DFT results

With r²SCAN, we obtain for ZrRh6Au2 (space group Immm) a calculated band gap E_g of 0.00 eV.
Calculations on La2CuO4 (space group Cmce) (+2% biaxial strain in the (001) plane) with r²SCAN yield a calculated band gap E_g of 0.00 eV.
With DFT-LDA, we obtain for TaIrCo4 (space group F-43m) (under biaxial strain of -0.75% in the (001) plane) a calculated band gap E_g of 0.00 eV.
With HSE, we obtain for CsGaSe3 (space group Cc) a calculated band gap E_g of 2.84 eV. Experiment gives CsGaSe3 (P21/c) an optical gap of 2.17 eV (at an unstated temperature, by diffuse reflectance, on a powder).
With r²SCAN, we obtain for Ba2AgLiTe2F2 (space group P-4m2) (+2.25% [001]/[100] shear strain) a calculated band gap E_g of 2.50 eV.
With HISS, we obtain for LaIrSn2 (space group Cmcm) (at the lattice parameters of LaIrGa2) a calculated band gap E_g of 0.00 eV.
With r²SCAN, we obtain for InHfTi2N4 (space group P2/m) (+4.5% [001]/[010] shear strain) a calculated band gap E_g of 0.00 eV.
With GGA-PBEsol, we obtain for PdAu6 (space group R-3m) a calculated band gap E_g of 0.00 eV.